Relaxed structures from a DFT study of Te on Se's site in GeAsSe (Pnna)

They can include metastable forms and reference structures, such as a clean host or a free molecule. Learned potentials proposed many of the starting structures, and made any amorphous part.

A periodic cell (As16Ge16Se15Te), relaxed in r2SCAN+rVV10 with forces of up to 0.13 eV/Å left:
48
Lattice="10.1717 0 0 0 10.1885 0 0 0 11.9088" pbc="T T T"
Se 2.191 1.567 1.291
Se 7.269 1.609 1.289
Se 0.391 8.568 1.274
Se 5.469 8.582 1.273
As 4.743 4.172 1.545
As 9.817 4.189 1.544
As 3.001 5.899 1.515
As 8.059 5.91 1.511
Ge 6.349 0.007 2.757
Ge 1.281 10.162 2.776
Ge 4.057 7.614 2.933
Ge 9.092 7.649 2.909
Ge 3.618 2.506 2.952
Ge 8.692 2.535 2.963
Ge 1.332 5.043 3.133
Ge 6.388 5.075 3.145
As 7.983 9.29 4.349
As 4.692 0.844 4.374
As 9.757 0.835 4.372
As 2.939 9.263 4.382
Se 2.228 3.455 4.627
Se 7.306 3.503 4.645
Se 5.465 6.675 4.616
Te 0.387 6.71 4.809
Se 4.722 3.506 7.267
Se 9.802 3.497 7.263
Se 2.934 6.706 7.278
Se 7.925 6.685 7.256
As 2.158 0.926 7.509
As 7.24 0.915 7.509
As 5.488 9.348 7.517
As 0.406 9.358 7.528
Ge 8.878 5.104 8.729
Ge 3.807 5.092 8.759
Ge 1.494 7.66 8.929
Ge 6.553 7.656 8.944
Ge 1.031 2.565 8.954
Ge 6.127 2.566 8.952
Ge 3.802 0.021 9.121
Ge 8.88 0.016 9.127
As 0.361 5.996 10.329
As 2.106 4.269 10.364
As 7.208 4.267 10.364
As 5.452 5.982 10.363
Se 4.694 1.624 10.609
Se 9.776 1.62 10.614
Se 2.893 8.612 10.602
Se 7.984 8.596 10.602

A periodic cell (As16Ge16Se15Te, charge +2), relaxed in r2SCAN+rVV10:
48
Lattice="10.1717 0 0 0 10.1885 0 0 0 11.9088" pbc="T T T"
Se 2.084 1.377 1.296
Se 7.451 1.517 1.298
Se 5.652 8.572 1.315
As 4.712 4.1 1.408
As 3.085 5.928 1.413
As 9.813 4.184 1.513
As 7.998 5.841 1.454
Se 0.548 8.172 2.059
Ge 6.398 0.066 2.807
Ge 3.567 2.472 2.835
Ge 4.163 7.621 2.913
Ge 8.765 2.534 3
Ge 1.416 5.006 2.985
Ge 1.363 0.036 3.088
Ge 6.316 4.944 3.071
Ge 8.526 7.588 3.122
As 4.755 0.983 4.37
Te 0.579 6.984 4.516
As 3.165 9.301 4.481
As 9.78 0.926 4.566
Se 2.231 3.475 4.555
Se 7.297 3.478 4.62
Se 5.49 6.566 4.589
As 7.926 9.457 4.604
Se 9.763 3.553 7.237
Se 2.792 6.698 7.199
Se 7.93 6.678 7.205
Se 4.656 3.495 7.263
As 2.153 0.941 7.503
As 7.173 0.951 7.511
As 0.391 9.386 7.508
As 5.437 9.361 7.496
Ge 3.73 5.117 8.698
Ge 8.827 5.121 8.732
Ge 1.01 2.598 8.915
Ge 1.436 7.676 8.916
Ge 6.562 7.696 8.883
Ge 6.053 2.591 8.977
Ge 3.773 0.021 9.128
Ge 8.857 0.056 9.078
As 2.07 4.291 10.338
As 0.319 6.01 10.322
As 5.4 6.052 10.268
As 7.137 4.317 10.358
Se 8.004 8.611 10.549
Se 4.676 1.592 10.643
Se 9.757 1.648 10.567
Se 2.885 8.564 10.579

A periodic cell (As16Ge16Se15Te, charge -2), relaxed in r2SCAN+rVV10:
48
Lattice="10.1717 0 0 0 10.1885 0 0 0 11.9088" pbc="T T T"
Se 2.047 1.592 1.286
As 4.638 4.292 1.258
Se 0.353 8.611 1.293
Se 5.417 8.694 1.319
Se 7.185 1.563 1.365
As 8.121 5.899 1.424
As 2.903 6.016 1.416
As 9.823 4.116 1.515
Ge 1.254 0.002 2.821
Ge 3.786 2.433 2.827
Ge 6.271 0.018 2.943
Ge 6.306 5.076 2.901
Ge 3.991 7.644 2.902
Ge 9.084 7.621 2.903
Ge 8.649 2.523 2.97
Ge 1.372 4.997 3.067
As 9.723 0.86 4.418
As 2.883 9.223 4.429
As 8.004 9.248 4.391
Se 2.353 3.468 4.534
Se 7.191 3.569 4.535
Se 5.439 6.617 4.49
As 4.622 0.763 4.641
Te 0.337 6.59 4.782
As 5.547 9.476 7.194
Se 9.786 3.584 7.31
Se 3.015 6.634 7.333
Se 7.796 6.684 7.349
Se 4.75 3.582 7.361
As 2.099 0.976 7.452
As 7.297 0.978 7.463
As 0.408 9.337 7.46
Ge 8.811 5.159 8.802
Ge 3.872 0.033 8.889
Ge 1.535 7.679 8.88
Ge 1.017 2.596 8.958
Ge 6.182 2.562 8.969
Ge 3.871 5.102 8.957
Ge 6.352 7.754 9.045
Ge 8.896 10.183 9.084
As 0.363 6.074 10.327
As 2.046 4.281 10.422
Se 4.716 1.536 10.53
As 7.274 4.169 10.47
Se 2.983 8.665 10.478
Se 9.816 1.572 10.602
As 5.528 5.869 10.612
Se 8.095 8.589 10.601

A periodic cell (As16Ge16Se15Te, charge +1, atomic moments summing to 0.6 μB), relaxed in r2SCAN+rVV10 with forces of up to 0.14 eV/Å left:
48
Lattice="10.1717 0 0 0 10.1885 0 0 0 11.9088" pbc="T T T"
Se 2.176 1.542 1.25
Se 7.252 1.603 1.294
Se 0.409 8.494 1.335
Se 5.48 8.571 1.252
As 9.795 4.187 1.539
As 2.976 5.882 1.535
As 8.035 5.907 1.516
As 4.72 4.166 1.556
Ge 1.247 10.18 2.76
Ge 6.336 10.181 2.752
Ge 3.594 2.472 2.932
Ge 4.063 7.604 2.907
Ge 9.042 7.63 2.948
Ge 8.677 2.535 2.965
Ge 1.307 5.001 3.143
Ge 6.369 5.071 3.152
As 2.92 9.256 4.322
As 4.673 0.822 4.377
As 9.751 0.845 4.38
As 7.969 9.307 4.368
Se 2.199 3.401 4.617
Se 5.446 6.678 4.616
Se 7.313 3.524 4.654
Te 0.371 6.667 4.858
Se 4.715 3.525 7.277
Se 9.816 3.548 7.254
Se 2.953 6.742 7.3
Se 7.89 6.663 7.256
As 2.169 0.928 7.522
As 7.23 0.922 7.527
As 0.412 9.371 7.538
As 5.48 9.352 7.529
Ge 8.877 5.125 8.744
Ge 3.814 5.114 8.772
Ge 1.05 2.59 8.946
Ge 1.498 7.679 8.946
Ge 6.12 2.582 8.959
Ge 6.556 7.68 8.967
Ge 3.808 0.029 9.147
Ge 8.885 0.028 9.125
As 0.364 6.012 10.34
As 2.109 4.285 10.369
As 7.211 4.274 10.371
As 5.458 5.998 10.38
Se 4.691 1.645 10.623
Se 9.754 1.667 10.592
Se 2.877 8.637 10.632
Se 8.011 8.608 10.609

A periodic cell (As16Ge16Se15Te, charge +1, atomic moments summing to 0.6 μB), relaxed in r2SCAN+rVV10 with forces of up to 0.11 eV/Å left:
48
Lattice="10.1717 0 0 0 10.1885 0 0 0 11.9088" pbc="T T T"
Se 2.189 1.552 1.265
Se 7.273 1.591 1.324
Se 0.374 8.526 1.315
Se 5.529 8.548 1.276
As 3.01 5.848 1.516
As 4.758 4.134 1.573
As 9.803 4.182 1.562
As 8.049 5.907 1.566
Ge 1.238 10.184 2.751
Ge 6.353 10.171 2.785
Ge 4.08 7.574 2.895
Ge 3.613 2.458 2.957
Ge 8.688 2.533 2.995
Ge 9.064 7.643 2.972
Ge 1.34 4.996 3.139
Ge 6.377 5.061 3.188
As 2.914 9.226 4.29
As 4.671 0.794 4.403
As 9.77 0.841 4.402
As 7.984 9.303 4.409
Se 2.229 3.414 4.636
Se 5.423 6.66 4.641
Se 7.317 3.507 4.685
Te 0.462 6.708 4.845
Se 4.752 3.519 7.299
Se 9.839 3.539 7.269
Se 2.992 6.746 7.334
Se 7.927 6.664 7.273
As 2.198 0.914 7.54
As 7.259 0.917 7.545
As 5.505 9.348 7.553
As 0.441 9.355 7.554
Ge 3.848 5.104 8.796
Ge 8.911 5.122 8.758
Ge 1.075 2.58 8.955
Ge 6.157 2.577 8.985
Ge 1.53 7.677 8.977
Ge 6.585 7.67 8.981
Ge 8.913 0.018 9.139
Ge 3.837 0.027 9.172
As 2.138 4.268 10.383
As 7.252 4.27 10.393
As 0.398 5.999 10.358
As 5.495 5.988 10.399
Se 4.722 1.644 10.647
Se 9.79 1.65 10.609
Se 8.037 8.601 10.625
Se 2.907 8.639 10.663

A periodic cell (As32Ge32Se31Te), relaxed in r2SCAN+rVV10:
96
Lattice="10.1717 10.1885 0 10.1717 -10.1885 0 10.1717 0 -11.9088" pbc="T T T"
Se 15.628 -1.609 -10.624
Se 20.719 -1.608 -10.615
Se 25.803 -1.615 -10.607
Se 12.372 1.554 -10.622
Se 17.438 1.592 -10.614
Se 22.531 1.571 -10.595
Se 27.621 1.571 -10.601
Se 20.717 8.573 -10.609
As 14.873 -5.988 -10.352
As 19.97 -5.991 -10.369
As 23.323 -4.258 -10.377
As 13.13 -4.24 -10.366
As 18.214 -4.246 -10.383
As 14.899 4.187 -10.367
As 19.965 4.207 -10.354
As 18.214 5.95 -10.363
Ge 11.454 -0.02 -9.123
Ge 16.519 -0.002 -9.138
Ge 21.622 -0.024 -9.112
Ge 26.707 -0.018 -9.117
Ge 19.263 -2.53 -8.965
Ge 13.787 2.51 -8.96
Ge 18.862 -7.653 -8.944
Ge 14.22 -2.557 -8.947
Ge 24.388 -2.566 -8.938
Ge 18.858 2.532 -8.944
Ge 23.946 2.528 -8.934
Ge 19.302 7.63 -8.938
Ge 16.546 -5.097 -8.764
Ge 21.662 -5.142 -8.776
Ge 16.545 5.082 -8.755
Ge 21.632 5.088 -8.754
As 8.038 -0.88 -7.511
As 13.122 -0.888 -7.513
As 18.176 -0.86 -7.539
As 23.302 -0.882 -7.501
As 9.787 0.864 -7.521
As 14.868 0.855 -7.525
As 19.945 0.859 -7.52
As 25.052 0.868 -7.514
Se 17.458 -6.687 -7.279
Se 10.547 -3.503 -7.27
Se 15.633 -3.503 -7.277
Se 12.379 3.444 -7.293
Se 17.461 3.495 -7.272
Se 22.54 3.495 -7.271
Se 15.631 6.675 -7.268
Te 20.747 -3.468 -7.08
Se 14.882 -6.687 -4.638
Se 7.972 -3.504 -4.636
Se 13.067 -3.5 -4.635
Se 18.111 -3.5 -4.625
Se 9.79 3.504 -4.637
Se 14.885 3.5 -4.633
Se 19.965 3.497 -4.639
Se 13.113 6.708 -4.603
As 5.474 -0.867 -4.394
As 10.558 -0.862 -4.395
As 15.638 -0.866 -4.386
As 20.728 -0.86 -4.379
As 7.217 0.88 -4.399
As 12.302 0.886 -4.403
As 17.388 0.874 -4.396
As 22.477 0.881 -4.399
Ge 8.889 -5.092 -3.153
Ge 8.878 5.102 -3.151
Ge 13.971 -5.093 -3.149
Ge 13.99 5.088 -3.13
Ge 11.21 -7.631 -2.967
Ge 6.573 -2.538 -2.967
Ge 11.656 -2.535 -2.975
Ge 6.126 2.557 -2.968
Ge 11.206 2.557 -2.969
Ge 16.3 2.552 -2.966
Ge 11.667 7.661 -2.96
Ge 16.725 -2.532 -2.948
Ge 3.81 0.019 -2.791
Ge 8.891 0.016 -2.792
Ge 13.97 0.021 -2.792
Ge 19.057 0.017 -2.78
As 10.55 -4.203 -1.552
As 10.55 5.987 -1.558
As 12.296 -5.949 -1.541
As 15.624 -4.208 -1.535
As 7.208 4.241 -1.541
As 12.294 4.238 -1.542
As 17.395 4.23 -1.541
As 15.653 5.979 -1.536
Se 9.797 -8.576 -1.294
Se 2.893 -1.559 -1.296
Se 7.984 -1.575 -1.306
Se 13.062 -1.574 -1.309
Se 18.149 -1.574 -1.295
Se 4.711 1.613 -1.296
Se 9.795 1.608 -1.299
Se 14.877 1.611 -1.298

A periodic cell (As32Ge32Se31Te, charge -2), relaxed in r2SCAN+rVV10:
96
Lattice="10.1717 10.1885 0 10.1717 -10.1885 0 10.1717 0 -11.9088" pbc="T T T"
Se 25.832 -1.56 -10.681
Se 20.697 -1.539 -10.629
Se 12.321 1.56 -10.619
Se 22.56 1.597 -10.609
Se 27.661 1.589 -10.621
As 14.801 4.306 -10.649
Se 20.743 8.558 -10.57
As 23.251 -4.147 -10.498
Se 15.592 -1.57 -10.476
Se 17.335 1.532 -10.529
As 14.889 -5.965 -10.364
As 19.981 -5.979 -10.389
As 18.226 -4.222 -10.382
As 19.945 4.176 -10.38
As 18.245 5.967 -10.424
As 13.127 -4.236 -10.339
Ge 24.365 -2.506 -9.053
Ge 11.497 -0.015 -9.101
Ge 21.612 0.028 -9.115
Ge 26.743 -0.009 -9.15
Ge 18.9 -7.644 -8.952
Ge 19.275 -2.504 -8.964
Ge 13.961 2.48 -9.013
Ge 16.45 5.083 -8.97
Ge 16.441 0.01 -8.915
Ge 18.788 2.545 -8.949
Ge 23.976 2.547 -8.945
Ge 19.305 7.611 -8.936
Ge 16.565 -5.09 -8.763
Ge 21.716 -5.13 -8.83
Ge 14.193 -2.593 -8.848
Ge 21.608 5.052 -8.764
As 8.048 -0.881 -7.522
As 18.228 -0.862 -7.475
As 23.315 -0.862 -7.546
As 9.801 0.865 -7.523
As 19.938 0.913 -7.516
As 25.081 0.872 -7.546
As 13.052 -0.963 -7.421
Se 12.413 3.452 -7.374
Se 17.339 3.557 -7.362
Se 15.593 6.666 -7.42
Se 17.482 -6.687 -7.289
Se 10.508 -3.573 -7.253
Se 22.571 3.495 -7.27
Se 15.655 -3.547 -7.223
As 14.785 0.754 -7.233
Te 20.77 -3.475 -7.115
Se 7.961 -3.494 -4.658
As 15.737 -0.743 -4.718
Se 14.889 3.568 -4.717
Se 20.029 3.574 -4.679
Se 13.213 -3.563 -4.574
Se 18.094 -3.519 -4.582
Se 9.772 3.492 -4.635
Se 13.104 6.72 -4.615
Se 14.936 -6.684 -4.516
As 12.263 0.885 -4.498
As 17.48 0.961 -4.516
As 5.462 -0.878 -4.394
As 10.584 -0.923 -4.438
As 20.728 -0.862 -4.406
As 7.224 0.85 -4.383
As 22.485 0.878 -4.414
Ge 8.93 -5.051 -3.167
Ge 13.98 5.088 -3.154
Ge 16.348 2.602 -3.096
Ge 8.84 5.084 -3.136
Ge 11.231 -7.611 -2.996
Ge 14.095 -5.094 -2.962
Ge 6.557 -2.552 -2.979
Ge 11.757 -2.541 -3.002
Ge 14.071 0.025 -3.048
Ge 11.21 2.533 -3.008
Ge 11.636 7.652 -2.976
Ge 16.562 -2.504 -2.931
Ge 6.169 2.492 -2.885
Ge 3.795 0.007 -2.788
Ge 8.925 -0.044 -2.82
Ge 19.031 0.02 -2.83
As 10.603 -4.171 -1.564
As 12.294 4.211 -1.568
As 17.42 4.225 -1.589
As 10.548 5.969 -1.569
As 15.658 5.954 -1.554
As 12.294 -5.967 -1.508
Se 14.929 1.591 -1.476
As 7.307 4.116 -1.451
Se 9.792 -8.555 -1.359
Se 13.195 -1.504 -1.428
As 15.757 -4.34 -1.284
Se 2.868 -1.577 -1.307
Se 7.977 -1.604 -1.317
Se 18.217 -1.58 -1.336
Se 9.843 1.536 -1.321
Se 4.702 1.556 -1.254

A periodic cell (As32Ge32Se31Te, charge +1, atomic moments summing to 0.6 μB), relaxed in r2SCAN+rVV10:
96
Lattice="10.1717 10.1885 0 10.1717 -10.1885 0 10.1717 0 -11.9088" pbc="T T T"
Se 20.724 -1.671 -10.564
Se 15.647 -1.633 -10.61
Se 25.798 -1.622 -10.62
Se 22.533 1.543 -10.618
Se 12.353 1.55 -10.628
Se 17.45 1.581 -10.611
Se 27.587 1.567 -10.6
Se 20.712 8.558 -10.608
As 14.863 -6.009 -10.36
As 19.946 -6.011 -10.369
As 13.123 -4.256 -10.365
As 18.191 -4.261 -10.369
As 23.305 -4.289 -10.364
As 14.896 4.179 -10.363
As 19.959 4.206 -10.361
As 18.209 5.946 -10.367
Ge 11.445 -0.03 -9.126
Ge 16.517 -0.005 -9.137
Ge 21.587 -0.006 -9.125
Ge 26.699 -0.036 -9.113
Ge 24.395 -2.59 -8.96
Ge 13.782 2.488 -8.974
Ge 18.843 -7.68 -8.945
Ge 14.215 -2.572 -8.947
Ge 19.207 -2.545 -8.936
Ge 18.849 2.545 -8.94
Ge 23.925 2.516 -8.936
Ge 19.301 7.617 -8.933
Ge 21.64 -5.193 -8.775
Ge 16.519 -5.122 -8.758
Ge 16.545 5.08 -8.754
Ge 21.62 5.083 -8.754
As 23.279 -0.904 -7.565
As 8.032 -0.895 -7.508
As 13.119 -0.898 -7.52
As 18.165 -0.849 -7.512
As 14.865 0.846 -7.525
As 9.779 0.85 -7.52
As 19.937 0.873 -7.511
As 25.033 0.851 -7.505
Se 17.46 -6.693 -7.269
Se 10.541 -3.515 -7.261
Se 15.62 -3.523 -7.272
Se 12.386 3.424 -7.289
Se 17.443 3.491 -7.264
Se 22.515 3.475 -7.276
Se 15.615 6.668 -7.268
Te 20.76 -3.488 -7.056
Se 9.82 3.526 -4.656
Se 14.883 -6.686 -4.65
Se 7.974 -3.505 -4.636
Se 13.066 -3.499 -4.645
Se 18.093 -3.548 -4.649
Se 14.891 3.51 -4.634
Se 19.965 3.497 -4.647
Se 13.134 6.73 -4.588
As 5.477 -0.873 -4.387
As 10.558 -0.876 -4.41
As 15.64 -0.871 -4.393
As 20.739 -0.868 -4.37
As 7.224 0.877 -4.396
As 12.308 0.868 -4.411
As 17.388 0.875 -4.393
As 22.482 0.877 -4.4
Ge 8.887 -5.098 -3.156
Ge 13.97 -5.093 -3.161
Ge 8.897 5.101 -3.153
Ge 13.999 5.093 -3.126
Ge 11.207 -7.634 -2.977
Ge 6.578 -2.545 -2.963
Ge 11.654 -2.544 -2.982
Ge 16.73 -2.533 -2.96
Ge 6.124 2.558 -2.98
Ge 11.24 2.56 -2.985
Ge 16.301 2.555 -2.965
Ge 11.679 7.664 -2.94
Ge 3.811 0.015 -2.786
Ge 8.901 0.007 -2.802
Ge 13.973 0.009 -2.791
Ge 19.058 0.013 -2.785
As 12.301 -5.957 -1.553
As 10.554 -4.214 -1.56
As 15.634 -4.217 -1.555
As 7.225 4.229 -1.553
As 12.307 4.236 -1.539
As 17.403 4.224 -1.534
As 10.559 5.982 -1.548
As 15.66 5.972 -1.529
Se 9.797 -8.581 -1.301
Se 2.898 -1.553 -1.277
Se 7.989 -1.569 -1.307
Se 13.053 -1.582 -1.309
Se 18.165 -1.599 -1.311
Se 4.713 1.619 -1.304
Se 9.788 1.633 -1.329
Se 14.873 1.609 -1.305

A periodic cell (As16Ge16Se15Te, charge -2), relaxed in r2SCAN+rVV10:
48
Lattice="10.1717 0 0 0 10.1885 0 0 0 11.9088" pbc="T T T"
Se 0.776 8.366 1.293
Se 5.241 8.787 1.349
Se 2.182 1.552 1.415
Se 7.169 1.676 1.372
As 8.063 5.779 1.361
As 4.676 4.158 1.636
As 9.889 4.183 1.601
As 2.963 5.949 1.618
Ge 8.506 8.299 1.663
Ge 6.308 0.064 2.935
Ge 1.312 10.059 2.854
Ge 8.735 2.499 2.973
Ge 4.016 7.658 3.033
Ge 3.536 2.563 3.083
Ge 6.449 5.088 3.075
Ge 1.214 5.264 3.257
As 8.143 8.986 4.126
As 9.719 0.694 4.351
As 4.641 0.945 4.512
Se 7.381 3.558 4.642
Se 5.547 6.692 4.583
As 2.936 9.285 4.552
Se 2.135 3.591 4.689
Te 0.313 6.952 4.891
Se 4.652 3.473 7.256
Se 9.797 3.47 7.336
Se 2.858 6.523 7.266
Se 7.966 6.637 7.31
As 7.216 0.83 7.43
As 5.47 9.248 7.381
As 2.07 0.859 7.506
As 0.358 9.248 7.526
Ge 3.797 5.029 8.827
Ge 8.859 5.052 8.823
Ge 6.127 2.519 8.87
Ge 1.497 7.573 8.919
Ge 6.498 7.601 8.919
Ge 1.002 2.495 9.023
Ge 3.821 10.142 8.995
Ge 8.838 10.157 9.105
As 2.094 4.193 10.444
As 7.179 4.156 10.413
As 5.462 5.912 10.402
As 0.368 5.954 10.394
Se 4.702 1.532 10.519
Se 2.984 8.541 10.505
Se 9.709 1.556 10.649
Se 7.817 8.659 10.61

A periodic cell (As16Ge16Se15Te, charge -2), relaxed in r2SCAN+rVV10 with forces of up to 0.10 eV/Å left:
48
Lattice="10.1717 0 0 0 10.1885 0 0 0 11.9088" pbc="T T T"
As 9.744 4.31 1.242
Se 7.146 1.64 1.251
Se 5.459 8.638 1.265
Se 0.352 8.671 1.339
Se 2.097 1.525 1.371
As 3.07 5.902 1.409
As 7.992 6.016 1.396
As 4.748 4.096 1.499
Ge 6.349 0.048 2.777
Ge 8.889 2.451 2.812
Ge 1.264 5.062 2.887
Ge 4.08 7.592 2.898
Ge 9.025 7.678 2.896
Ge 3.575 2.499 2.953
Ge 6.442 5.016 3.048
Ge 1.219 10.162 2.972
As 4.667 0.859 4.39
As 2.98 9.199 4.416
As 7.92 9.261 4.399
Se 2.14 3.548 4.521
Se 7.448 3.508 4.524
Se 5.47 6.578 4.549
As 9.704 0.745 4.642
Te 0.381 6.65 4.699
As 0.479 9.459 7.212
Se 4.752 3.615 7.299
Se 8.041 6.609 7.342
Se 2.81 6.698 7.349
As 2.229 0.986 7.425
As 7.221 0.985 7.449
Se 9.827 3.577 7.375
As 5.528 9.349 7.46
Ge 3.765 5.149 8.816
Ge 8.966 0.009 8.9
Ge 6.602 7.677 8.908
Ge 1.103 2.54 8.955
Ge 6.135 2.604 8.958
Ge 8.966 5.119 8.97
Ge 1.322 7.739 9.032
Ge 3.818 0.001 9.055
As 5.445 6.077 10.371
Se 9.829 1.508 10.53
As 2.202 4.15 10.453
As 7.145 4.296 10.452
Se 8.088 8.643 10.491
Se 4.714 1.588 10.575
As 0.478 5.883 10.616
Se 3.039 8.595 10.59

A periodic cell (As16Ge16Se15Te, charge +2), relaxed in HSE06:
48
Lattice="10.1717 0 0 0 10.1885 0 0 0 11.9088" pbc="T T T"
Se 2.071 1.404 1.315
Se 7.418 1.536 1.31
Se 5.653 8.565 1.327
As 4.712 4.09 1.432
As 3.088 5.909 1.435
As 9.803 4.16 1.521
As 8.002 5.817 1.457
Se 0.569 8.163 2.081
Ge 6.387 0.064 2.805
Ge 3.556 2.467 2.853
Ge 4.176 7.603 2.911
Ge 8.752 2.514 3.004
Ge 1.408 4.982 2.98
Ge 1.359 0.043 3.086
Ge 6.327 4.931 3.075
Ge 8.534 7.581 3.094
As 4.745 0.965 4.368
Se 2.202 3.457 4.55
Te 0.593 7 4.453
As 3.16 9.286 4.453
As 9.769 0.905 4.563
Se 7.295 3.46 4.614
Se 5.53 6.578 4.568
As 7.928 9.438 4.572
Se 9.765 3.548 7.25
Se 2.795 6.72 7.22
Se 7.949 6.696 7.23
Se 4.651 3.497 7.283
As 2.143 0.942 7.522
As 7.177 0.95 7.525
As 0.39 9.397 7.513
As 5.446 9.376 7.523
Ge 3.732 5.13 8.698
Ge 8.84 5.124 8.731
Ge 1.006 2.605 8.92
Ge 1.433 7.689 8.916
Ge 6.571 7.699 8.889
Ge 6.051 2.591 8.974
Ge 3.774 0.036 9.133
Ge 8.864 0.064 9.082
As 2.067 4.309 10.322
As 7.134 4.327 10.331
As 0.324 6.019 10.311
As 5.402 6.053 10.262
Se 8.018 8.61 10.534
Se 4.67 1.612 10.634
Se 9.748 1.665 10.561
Se 2.886 8.574 10.56

A periodic cell (As16Ge16Se15Te, charge +1, net moment 1 μB), relaxed in HSE06:
48
Lattice="10.1717 0 0 0 10.1885 0 0 0 11.9088" pbc="T T T"
Se 2.154 1.56 1.272
Se 7.22 1.595 1.317
Se 0.424 8.472 1.344
Se 5.497 8.546 1.26
As 8.043 5.893 1.546
As 4.726 4.137 1.577
As 9.788 4.171 1.569
As 2.993 5.848 1.552
Ge 1.222 10.184 2.748
Ge 6.325 10.16 2.762
Ge 4.085 7.578 2.896
Ge 9.051 7.629 2.945
Ge 3.581 2.457 2.95
Ge 8.651 2.516 2.972
Ge 1.313 4.984 3.145
Ge 6.368 5.059 3.161
As 2.907 9.234 4.265
As 4.653 0.792 4.383
As 9.746 0.837 4.378
As 7.979 9.303 4.358
Se 2.189 3.395 4.624
Se 5.456 6.678 4.608
Se 7.299 3.505 4.651
Te 0.458 6.735 4.824
Se 4.704 3.527 7.295
Se 9.795 3.558 7.265
Se 7.921 6.687 7.258
Se 2.957 6.763 7.306
As 2.148 0.923 7.547
As 0.405 9.369 7.526
As 5.476 9.361 7.534
As 7.214 0.925 7.556
Ge 8.869 5.137 8.745
Ge 3.804 5.125 8.767
Ge 1.032 2.606 8.942
Ge 1.508 7.701 8.941
Ge 6.103 2.593 8.972
Ge 6.574 7.693 8.951
Ge 3.812 0.047 9.145
Ge 8.897 0.045 9.119
As 0.375 6.021 10.311
As 5.464 6.011 10.345
As 2.103 4.293 10.354
As 7.202 4.29 10.363
Se 4.68 1.66 10.624
Se 9.761 1.677 10.586
Se 2.904 8.636 10.612
Se 8.035 8.61 10.58

A periodic cell (As16Ge16Se15Te), relaxed in HSE06:
48
Lattice="10.1717 0 0 0 10.1885 0 0 0 11.9088" pbc="T T T"
Se 2.172 1.564 1.31
Se 7.25 1.608 1.307
Se 0.397 8.556 1.276
Se 5.478 8.563 1.278
As 3.011 5.883 1.527
As 8.074 5.893 1.529
As 4.743 4.161 1.566
As 9.819 4.177 1.564
Ge 1.278 10.145 2.776
Ge 6.345 10.181 2.755
Ge 4.066 7.604 2.926
Ge 9.11 7.638 2.905
Ge 3.61 2.49 2.953
Ge 8.688 2.517 2.962
Ge 1.336 5.044 3.135
Ge 6.395 5.069 3.144
As 8.002 9.291 4.322
As 4.692 0.829 4.364
As 9.765 0.826 4.364
As 2.95 9.259 4.36
Se 2.218 3.442 4.608
Se 7.304 3.489 4.626
Se 5.479 6.679 4.596
Te 0.406 6.725 4.8
Se 4.703 3.505 7.288
Se 9.78 3.499 7.283
Se 2.94 6.722 7.292
Se 7.94 6.7 7.27
As 2.14 0.924 7.534
As 7.224 0.912 7.54
As 0.403 9.36 7.527
As 5.484 9.353 7.53
Ge 8.87 5.113 8.735
Ge 3.8 5.101 8.762
Ge 1.504 7.678 8.926
Ge 6.564 7.668 8.942
Ge 1.014 2.575 8.958
Ge 6.111 2.575 8.96
Ge 3.804 0.035 9.12
Ge 8.891 0.027 9.123
As 2.091 4.284 10.348
As 0.363 6.011 10.308
As 5.452 5.995 10.345
As 7.194 4.28 10.352
Se 4.681 1.639 10.605
Se 9.764 1.635 10.607
Se 2.914 8.614 10.586
Se 8.008 8.598 10.58

A periodic cell (As16Ge16Se15Te, charge -2), relaxed in HSE06:
48
Lattice="10.1717 0 0 0 10.1885 0 0 0 11.9088" pbc="T T T"
Se 2.039 1.599 1.29
As 4.642 4.292 1.262
Se 0.369 8.605 1.312
Se 7.149 1.569 1.394
As 2.91 6.002 1.427
Se 5.429 8.682 1.356
As 9.815 4.119 1.528
As 8.129 5.898 1.451
Ge 1.272 0.003 2.814
Ge 3.795 2.419 2.809
Ge 6.307 5.069 2.905
Ge 3.992 7.631 2.912
Ge 9.101 7.623 2.912
Ge 6.269 0.014 2.965
Ge 8.64 2.517 2.967
Ge 1.371 4.993 3.066
As 9.727 0.841 4.391
As 2.881 9.215 4.424
As 8.016 9.245 4.389
Se 2.345 3.436 4.498
Se 7.184 3.559 4.519
Se 5.447 6.609 4.483
As 4.611 0.756 4.649
Te 0.38 6.618 4.765
As 5.556 9.483 7.186
Se 9.761 3.589 7.326
Se 4.734 3.589 7.37
Se 3.018 6.645 7.352
Se 7.8 6.712 7.376
As 2.097 0.979 7.455
As 7.297 0.989 7.468
As 0.415 9.352 7.477
Ge 8.809 5.174 8.806
Ge 3.877 0.033 8.87
Ge 1.003 2.598 8.946
Ge 1.537 7.684 8.886
Ge 6.173 2.57 8.96
Ge 3.868 5.11 8.962
Ge 6.339 7.761 9.062
Ge 8.884 10.178 9.08
As 0.366 6.075 10.322
As 2.035 4.285 10.402
Se 3.015 8.657 10.449
Se 4.701 1.544 10.498
As 7.271 4.174 10.455
Se 9.801 1.577 10.577
As 5.526 5.863 10.619
Se 8.111 8.574 10.585

A periodic cell (As16Ge16Se15Te, charge +2), relaxed in DD-RSH-CAM:
48
Lattice="10.1717 0 0 0 10.1885 0 0 0 11.9088" pbc="T T T"
Se 2.068 1.403 1.314
Se 7.417 1.537 1.31
Se 5.655 8.565 1.326
As 4.712 4.087 1.426
As 8.002 5.818 1.447
As 3.089 5.909 1.426
As 9.805 4.158 1.513
Se 0.57 8.161 2.084
Ge 6.388 0.064 2.806
Ge 3.553 2.466 2.853
Ge 4.178 7.602 2.91
Ge 8.752 2.514 3.004
Ge 1.408 4.984 2.977
Ge 1.359 0.041 3.086
Ge 6.328 4.929 3.072
Ge 8.532 7.579 3.093
As 4.745 0.967 4.375
Se 2.2 3.459 4.55
Te 0.594 7.001 4.462
As 3.161 9.286 4.458
As 9.77 0.905 4.569
Se 7.297 3.461 4.616
Se 5.532 6.577 4.568
As 7.928 9.437 4.579
Se 9.764 3.549 7.248
Se 2.795 6.72 7.219
Se 7.949 6.694 7.227
Se 4.65 3.498 7.281
As 2.144 0.943 7.516
As 7.177 0.951 7.519
As 0.39 9.396 7.507
As 5.445 9.375 7.515
Ge 3.731 5.13 8.699
Ge 8.839 5.124 8.731
Ge 1.004 2.606 8.921
Ge 1.435 7.689 8.916
Ge 6.573 7.699 8.888
Ge 6.049 2.592 8.975
Ge 3.774 0.036 9.133
Ge 8.864 0.065 9.082
As 2.067 4.308 10.33
As 7.134 4.327 10.339
As 0.322 6.021 10.318
As 5.401 6.055 10.268
Se 8.02 8.61 10.535
Se 4.668 1.613 10.636
Se 9.747 1.665 10.564
Se 2.889 8.574 10.562
